First-principles data

α-WO$_3$ in P4/nmm, #129 | DFT-PBEsol | lowest zone-centre optic mode frequency (negative when imaginary): -153.0 cm^-1
wurtzite BP in P63mc | SCAN | mean atomic volume: 12 Å³/atom; vs experimental value: BP (F-43m): volume = 11.68 Å³/atom (diffraction)
HfNbV$_2$Se$_8$ in P2/m, #10 | DFT (LDA) | calculated density: 6.963 g/cc | average distance from each atom to its closest neighbor: 2.465 Å | lattice parameter a: 6.372 Å | b: 3.397 Å | unit-cell edge length c: 11.07 Å | lattice angle β of the conventional cell: 90.15 °
Ga$_2$B$_3$N$_3$P$_2$ in Cm, #8 | DFT-PBEsol (remark: doubtful: it includes the strain energy of another functional's geometry) | formation energy per atom: -0.5 eV/atom
CuGaS2 in P4/mmm, +3% uniaxial strain along [001] | DFT (LDA) (remark: without LO-TO splitting) | highest optical phonon frequency at Γ: 293 cm^-1; vs experimental value: unstrained CuGaS2 (chalcopyrite, I-42d): highest zone-centre phonon = 372 cm⁻¹ (Raman spectroscopy)
Ru2FeNi in C2/m, +2.4% biaxial strain in the (001) plane, other dimensions held | DFT-PBE | net magnetization: 0.6 μB per atom
anatase (TiO$_2$), -1% biaxial strain in the (001) plane | PBE0 | calculated direct band gap: 4.793 eV; vs experimental value: unstrained TiO2 (anatase, I41/amd): smallest direct gap = 3.5 eV
MoSTe, sheet, -1% uniaxial strain along a shortest lattice vector | DFT-PBE | average distance from each atom to its closest neighbor: 2.530 Å | thickness t measured between outermost atomic centres: 3.393 Å | min. Mo–1NN distance: 2.432 Å | maximum first-shell bond length around molybdenum: 2.734 Å | in-plane lateral strain: 0.216 %